DFT-PBEsol gives WMoSi4 (C2/m) (-3% biaxial strain in the (001) plane) a volume per atom of 12.7 Å³ per atom.
RPBE gives PdAuSn8 (C222, orthorhombic) (sheared by +1.12% between the [001] and [100] axes) (remark: doubtful) a DOS near EF (about ±0.2 eV) of 0.433 states/eV per atom.
DFT-PBE gives Pb6HgZnTe8 (P2/m, monoclinic) an average electron effective mass of 0.14 m_e.
PBE+U gives Na2HgFeF7 (Ima2, orthorhombic) a largest local spin magnetic moment μ_spin of 4.420 Bohr magnetons.
DFT (LDA) gives SnSi3O8 (C2, monoclinic) ([001] axis strained uniaxially by +0.5%) a directional harmonic mean hole mass ⟨1/mh*⟩⁻¹ of 3.284 m_e, an E_strained − E_unstrained of -0.056 meV/atom and a σ (uniaxial, tension positive) of 0.175 GPa.
revTPSS predicts that Ge3Si11 (R3m, rhombohedral) ([0001] axis strained uniaxially by +1%) has a volume per atom of 20.8 Å³ per atom.
PBE+U predicts that KFeAs3O9 (R3, rhombohedral) has a formation energy of -1.77 eV per atom.
DFT-PBEsol gives TiCo2Ga (P4/mmm, tetragonal) a formation energy of -0.48 eV per atom. Measurements on TiCo2Ga (Fm-3m) find a formation enthalpy of -217 kJ/mol, or -0.562 eV per atom (give or take 0.027, at 298 K, by direct synthesis calorimetry).
DFT-PBEsol gives Li2GeWSe6 (R3, rhombohedral) a formation energy of -0.45 eV per atom.
PBE0@PBE predicts that HfZrO4 (I41/a) has a theoretical bandgap of 7.00 eV.
DFT-PBEsol predicts that K2NaCl3 (P-3m1) (+0.75% biaxial strain in the (0001) plane) has a cell parameter a of 4.282 Å, a c-axis lattice parameter of 10.44 Å, a mass density of 2.078 g cm⁻³, an average nearest-neighbour interatomic distance of 2.993 Å, a distance from potassium to the closest atom in its first coordination shell of 3.093 Å and a maximum first-shell bond length around potassium of 3.094 Å.
DFT-PBE gives K3TaSb2O9 (P-3m1, trigonal) a formation energy of -1.91 eV per atom.
DFT (LDA) predicts that Sc3AlN4 (P2_1/m, monoclinic) (remark: doubtful: it includes the strain energy of another functional's geometry) has a formation energy of -2.07 eV per atom.
LAK predicts that Ti3IrSi4 (Pm, monoclinic) (remark: doubtful: it includes the strain energy of another functional's geometry) has a formation energy of -0.59 eV per atom.
SevenNet-0 (machine-learned potential) gives Cu2FeSiTe4 (Fmm2, orthorhombic) (+1.6% equibiaxial strain in (001)) a volume per atom of 27.0 Å³ per atom.
DFT-PBE predicts that a freestanding sheet of CrFeBr6 (-1.6% equibiaxial in-plane strain) (remark: not the ground state) has an electron affinity χ of 6.05 eV.
DFT-PBE predicts that RbSrLaTeO6 (F-43m, cubic) has an average electron effective mass of 0.55 m_e.
PET-MAD-S 1.6 (machine-learned potential) gives PbMgS2 (R-3m, rhombohedral) a volume per atom of 22.1 Å³ per atom.
DFT-PBEsol predicts that Ti3Hf2C2N3 (Cm, monoclinic) (-4.5% equibiaxial strain in (010)) has a volume per atom of 9.8 Å³ per atom.
rev-vdW-DF2 gives TiMo3Se3Te5 (P3m1) (+1.5% biaxial strain in the (0001) plane) an out-of-plane strain normal to (0001) of -0.839 %.
DFT-PBE gives Nb2S5 (Pbam) (remark: without LO-TO splitting) a highest optical phonon frequency at Γ of 479 1/cm.
GFN1-xTB (tight binding) predicts that diamond cubic silicon (remark: without LO-TO splitting) has a highest optical phonon frequency at Γ of 440 1/cm. Experimentally, Si (Fd-3m) has a highest zone-centre phonon of 520.4 cm⁻¹ (diamond cubic, Raman spectroscopy).
DFT-PBE predicts that LaFe3Sn2 (P6/mmm, hexagonal) has a volume per atom of 19.5 Å³ per atom.
DFT-PBEsol gives a freestanding sheet of gallium selenide (uniaxial strain εxx = +1.5%, x ∥ shortest lattice vector) a directional harmonic mean hole mass ⟨1/mh*⟩⁻¹ of 2.906 m_e, an E_strained − E_unstrained of 1.325 meV/atom and an in-plane uniaxial stress (+ tensile, − compressive) of 1.018 N/m.